## β-Ga2Se3 in Cc, #9, uniaxial strain ∥ [001]: -2%
PBEsol results
volume: 24 Å³ per atom
measured: unstrained Ga2Se3 (Cc): volume = 24.56 Å³/atom (diffraction)

## calcium zinc silicide CaZn2Si2 in I4/mmm, #139
PBEsol results
volume: 18 Å³ per atom

## Hg6S2SeTe3 in P3m1
Stillinger-Weber (force field) results
volume: 30 Å³ per atom

## As3B6InSb4 in R3m, #160
PBEsol results
volume: 18 Å³ per atom

## Pb4S3Se2Zn in I4/mmm, #139
PBEsol results
volume: 26 Å³ per atom

## IrCo3CuAl3 in P4mm
r2SCAN results
volume: 12 Å³ per atom

## W in Pm-3n, #223
GFN1-xTB (tight binding) results
volume: 18 Å³ per atom
measured: volume = 16.42 Å³/atom (diffraction)

## VCu intermetallic in P4/mmm, #123
r2SCAN results
volume: 12 Å³ per atom

## cerium ruthenium antimonide CeRu2Sb2 in I4/mmm, #139
r2SCAN results
volume: 22 Å³ per atom

## geikielite (MgO3Ti), uniaxial strain ∥ [0001]: -3%
HSE06 results
volume: 10 Å³ per atom
measured: unstrained MgO3Ti (R-3): volume = 10.26 Å³/atom (diffraction)

## Ge4Si5Sn in Imm2, #44, at 4 GPa
r2SCAN results
volume: 21 Å³ per atom

## potassium lithium tungsten oxide KLiWO4 in I-4, #82
PBE0 results
volume: 19 Å³ per atom

## CI2Sc2 in R-3m, #166, initial symmetry R-3m
HSE06+D3 results
volume: 23 Å³ per atom

## Nb2Fe3Ni intermetallic in R-3m, #166, ferromagnetic alignment
AM05 results
volume: 12 Å³ per atom

## Sr2ZrSnO6 in P21/c
r2SCAN results
volume: 14 Å³ per atom

## Co3Ni2 intermetallic in P4/mmm, #123
HSE06 results
volume: 11 Å³ per atom

## magnesium bismuth fluoride MgBiF6 in R-3m, #166, at 8 GPa
r2SCAN results
volume: 12 Å³ per atom

## Ag3Ba3CaPd3Sr2 in C2, #5, biaxially strained by -2% in the (100) plane
MACE-MPA-0 (machine-learned potential) results
volume: 31 Å³ per atom

## Nb3V3Fe2 intermetallic in Fmmm, #69, ordered, space group Fmmm, 50% unlike pairs
r2SCAN results
volume: 14 Å³ per atom

## silver aluminum sulfide AgAlS2 in Pna2_1, #33
PBEsol results
volume: 21 Å³ per atom
measured: AgAlS2 (P3m1): volume = 18.14 Å³/atom (diffraction)

## BaTi2O5 in Pnma, -0.75% biaxial strain in the (100) plane
PBEsol results
volume: 13 Å³ per atom
measured: unstrained BaTi2O5 (C2): volume = 12.70 Å³/atom (293 K, diffraction)

## Pb2ZrTiO6 in P4/mmm
LDA results
volume: 13 Å³ per atom

## mercury oxide HgO in R3m, #160
r2SCAN results
volume: 18 Å³ per atom
measured: HgO (Imm2): volume = 16.13 Å³/atom (diffraction)

## scandium antimonide Sc5Sb in Cmmm, #65, at 0.5 GPa
r2SCAN results
volume: 23 Å³ per atom

## Y4Zn4AlPb intermetallic in P4/m, #83, biaxially strained by -2.4% in the (100) plane
PET-MAD-S 1.6 (machine-learned potential) results
volume: 22 Å³ per atom

## aluminum telluride Al2Te3 in I4_1md, #109
SevenNet-l3i5 (machine-learned potential) results
volume: 36 Å³ per atom

## MnFe3CoNi3 in Imm2
PBEsol results
volume: 11 Å³ per atom

## α′-Ag3In in Pm-3m, +1.2% uniaxial strain along [111]
LDA results
volume: 17 Å³ per atom
measured: unstrained Ag3In (Pm-3m): volume = 17.79 Å³/atom (diffraction)

## infinite-layer SrCuO2 in P4/mmm
PET-OMat-S (machine-learned potential) results
volume: 14 Å³ per atom

## Co4MoRhRuTa in Amm2, #38, uniaxial strain ∥ [100]: -1.5%
MACE-MPA-0 (machine-learned potential) results
volume: 13 Å³ per atom

## gallium aluminum nitride Ga5AlN6 in Pmm2, #25
r2SCAN results
volume: 11 Å³ per atom

## Mo5Ni2 intermetallic in C2/m, #12, at 3 GPa
r2SCAN results
volume: 14 Å³ per atom